We ran DFT (PBEsol) on Ga2BiAs [R3m] and found that its elastic constant C$_{33}$ is 98.15 GPa, its elastic constant C$_{44}$ is 24.07 GPa, its Voigt-Reuss-Hill Poisson ratio ν$_{VRH}$ is 0.286, its longitudinal sound speed in the polycrystalline material is 3.632 km/s, its polycrystalline transverse sound velocity is 1.987 km/s and its elastic-constant Debye temperature T$_D$ is 219.7 K. Experiment gives ScBO3 (R-3c) a thermal conductivity of 23 W/(m K) (along c, 300 K, absolute steady-state longitudinal heat flow). We ran PET-MAD-S 1.6 (machine-learned potential) on calcite-type ScBO3 [R-3c] and found that its lattice thermal conductivity (κ$_{xx}$ + κ$_{yy}$ + κ$_{zz}$)/3 at 300 K is 15.97 W/(m·K), its κ$_L$ (⊥ c, 300 K) is 15.70 W/(m·K), its c-axis lattice thermal conductivity at 300 K is 16.51 W/(m·K) and its orientation-averaged phonon thermal conductivity at 300 K for isotopically pure material is 16.13 W/(m·K).